Computed values

formula & symmetry & case & functional & remark & calculated E$_g$^dir [eV] & lab value \\
\hline
Ag$_2$InGaSe$_4$ & I$\bar{4}$, #82 & - & r2SCAN+rVV10 & - & 0.580 & AgGa0.5In0.5Se2 (alloy, I-42d): band gap = 1.4 eV (optical transmission edge) \\
AlGa$_2$N$_3$ & P$\bar{3}$m1, #164 & - & DFT (PBEsol) & - & 2.334 & AlGa2N3 (alloy, P63mc): band gap = 4.09 eV (film, photoluminescence peak) \\
β-gallium sesquiselenide & - & - & BLYP & - & 0.949 & band gap = 1.98 eV (β, 300 K, electrical) \\
Ga$_4$AlSb$_5$ & Imm2, #44 & - & HSE06@PBE & - & 0.864 & Al0.2Ga0.8Sb (alloy, F-43m): band gap = 0.94 eV (300 K, cast ingot, p-type 8.6e17 to 2.8e18 cm-3, optical) \\
silver diphosphide(001) & P2$_1$/c, #14 & 14.2 Å thick film & HSE06@PBE & doubtful: the step to a band edge, which was taken from another method's bands, may not hold here & 0.677 & - \\
GST-124 & R3m, #160 & two-dimensional structure, layer number N = 1 & DFT (LDA) & - & 0.545 & - \\
magnesium titanium trioxide & - & (0001)-oriented film, slab thickness of about 9 Å & LAK & - & 2.834 & - \\
GeSi$_2$N$_4$(010) & P2$_1$/m, #11 & 4.5 Å thick film & DFT (LDA) & - & 0.595 & - \\
InGaSe$_2$ & R3m, #160 & two-dimensional structure, layer number N = 1 & HSE06@PBE & - & 2.429 & - \\
ε-indium(II) selenide & - & - & PBE+D3(BJ) & - & 0.277 & band gap = 1.31 eV (4 K, near-band-edge photoluminescence peak) \\
BaSrF$_4$(11$\bar{2}$0) & R$\bar{3}$m, #166 & 4.3 Å thick film & HSE06@PBE & - & 7.718 & - \\
B1 aluminium nitride(001) & - & 12.2 Å thick film & hybrid DFT (HSE06) & - & 4.324 & AlN (F-43m): smallest direct gap = 5.93 eV (film, spectroscopic ellipsometry) \\
AlAs$_{3}$BIn & Imm2, No. 44 & (100) surface, d$_{slab}$ = 3.8 Å & hybrid DFT (HSE06) & - & 1.284 & - \\
lanthanum oxide iodide & P4/nmm, #129 & two-dimensional structure, layer count 2 & HSE06@PBE & - & 5.267 & bulk LaOI (P4/nmm): optical gap = 4.82 eV (powder, diffuse reflectance edge) \\
Li$_2$TaNbO$_6$ & Amm2, #38 & - & HSE06@PBE & - & 5.459 & - \\
Sn$_2$SSe(100) & Pmn2$_1$, #31 & 4.1 Å thick film & RPBE & - & 1.094 & - \\
ilmenite-type ZnSnO3 & R-3 & (0001) surface, 4.8 Å film & DFT (PBE) & - & 2.348 & bulk ZnSnO3 (R-3): optical gap = 3.7 eV (at an unstated temperature, by optical absorption) \\
SnBiSbTe$_4$ & R$\bar{3}$m, #166 & two-dimensional structure, layer count 2 & optB86b-vdW & - & 0.466 & - \\
TaReS$_4$ & Pm, #6 & two-dimensional structure, layer number N = 1 & HSEsol & - & 2.099 & - \\
NaBiSe$_2$ & R3m, #160 & - & HSE06@PBE & - & 2.090 & - \\
zirconium(IV) silicate(110) & I4$_1$/amd, #141 & 7.0 Å thick film & HSE06@PBE & - & 6.298 & - \\
sodium lanthanum oxide(110) & I4$_1$/amd, #141 & 10.2 Å thick film & HSEsol & - & 3.116 & - \\
In$_2$PBr(100) & Pmn2$_1$, #31 & 6.2 Å thick film & PBEsol+D3(BJ) & - & 0.585 & - \\
tin(IV) oxide(0001) & P3$_2$21, #154 & 10.6 Å thick film & PBE+D3 & - & 1.791 & bulk SnO2 (rutile, P42/mnm): band gap = 3.8 eV (powder, UV-vis-NIR diffuse reflectance) \\